Calculated properties

| crystal | symmetry | case | expt. | method | remark | result |
|---|---|---|---|---|---|---|
| CdI2-type hafnium diselenide | - | (0001) in-plane biaxial strain of -3%, no out-of-plane cell relaxation | - | DFT-LDA | without LO-TO splitting | highest-frequency Γ mode without LO–TO splitting 233 cm⁻¹ |
| calcite calcium carbonate | - | - | - | DFT-LDA | - | calculated minimum vertical band gap 5.084 eV |
| AlGa2PAs2 | Imm2, orthorhombic | - | - | PBEsol+D3 | - | conduction-band effective mass 0.07 m0 |
| HfLa2CaO6 | P21/c, monoclinic | - | - | GGA-PBE | - | formation energy from the elements -3.40 eV per atom |
| 2H-copper aluminum oxide | P63/mmc, hexagonal | - | - | GGA-PBEsol | - | conduction-band effective mass 0.67 m0 |
| Si2GeO6 | C222, orthorhombic | biaxially strained by +2.25% in the (001) plane | - | GGA-PBEsol | - | d_max from Ge to its first coordination shell 1.736 Å; strain perpendicular to the (001) plane -2.893 % |
| AlBN2 | P3m1, trigonal | biaxially strained by -3% in the (0001) plane | - | WC | - | mean atomic volume 7.8 Å³ per atom |
| Mn2SeTe | R3m | spins alternating (10-10) planes | - | GGA-PBE | - | net magnetic moment μ 0.00 μ_B/atom |
| FeCd13 | C2/m | +1.5% uniaxial strain along [010] | - | GGA-PBEsol | - | d_max from Cd to its first coordination shell 3.605 Å; average transverse strain -0.593 % |
| ZnSnSSe | R3m, rhombohedral | - | - | GGA-PBEsol | - | hole conductivity effective mass (directional harmonic mean) 0.523 m0 |
| PdCo | R-3m, rhombohedral | - | - | MEAM (force field) | - | mean atomic volume 13.2 Å³ per atom |
| h-BN | P63/mmc | - | - | revPBE | - | conduction-band effective mass 0.52 m0 |
| MoSiC2 | P3m1 | - | - | revTPSS | - | average DOS within approximately ±0.2 eV of the Fermi level 0.416 states/eV per atom |
| A15 vanadium-gallium | - | moments aligned ferromagnetically | V3Ga (A15 (Cr3Si type), Pm-3n): density 6.6 g/cm³; V3Ga (Pm-3n): a = 4.818 Å | GGA-PBE | - | cell parameter a 4.798 Å; mass density 6.691 g/cm³; average nearest-neighbor distance ⟨dNN⟩ 2.470 Å |
| ZrSiP2I2 | Pm, monoclinic | under 0.5 GPa | - | r2SCAN+D3(BJ) | - | mean atomic volume 29.2 Å³ per atom |
| MoWSe4 | - | two-dimensional (2D) nanosheet | - | HSE | - | calculated band gap 2.09 eV |
| Hf4SSe6Te | Pm, monoclinic | biaxially strained by +2.4% in the (001) plane | - | PBE0 | - | calculated minimum vertical band gap 1.363 eV |
| potassium tetrafluoroargentate(II) | C2/m, monoclinic | - | K2AgF4 (Cmce): volume 17.95 Å³/atom (200 K, diffraction) | GGA-PBE | - | mean atomic volume 17.9 Å³ per atom |
| ZnCdS2 | P3m1, trigonal | biaxially strained by -4.5% in the (0001) plane | - | DFT-LDA | - | mean atomic volume 20.1 Å³ per atom |
| TaGeC2 | P3m1, trigonal | P3m1 atomic arrangement with 12% mixed pairs | - | DFT-LDA | - | average DOS within approximately ±0.4 eV of the Fermi level 0.222 states/eV per atom; E − E(P63mc ordering) -140.7 meV/atom |
| Zr2TiHfO8 | I-42m, tetragonal | under uniaxial strain of -0.75% in the [001] direction | - | GGA-PBE | - | hole conductivity effective mass (directional harmonic mean) 1.677 m0; energy difference ΔE with respect to the unstrained lattice 0.574 meV/atom; uniaxial stress σ (positive in tension) -1.920 GPa |
| Al3GaSe4 | I-42m, tetragonal | - | - | MACE-MPA-0 (machine-learned potential) | - | mean atomic volume 23.8 Å³ per atom |
| GeSi2 | C2/m | - | - | MACE-MPA-0 (machine-learned potential) | - | mean atomic volume 21.3 Å³ per atom |
| rock-salt scandium nitride | Fm-3m, cubic | - | volume 11.39 Å³/atom (diffraction) | AM05 | - | mean atomic volume 11.2 Å³ per atom |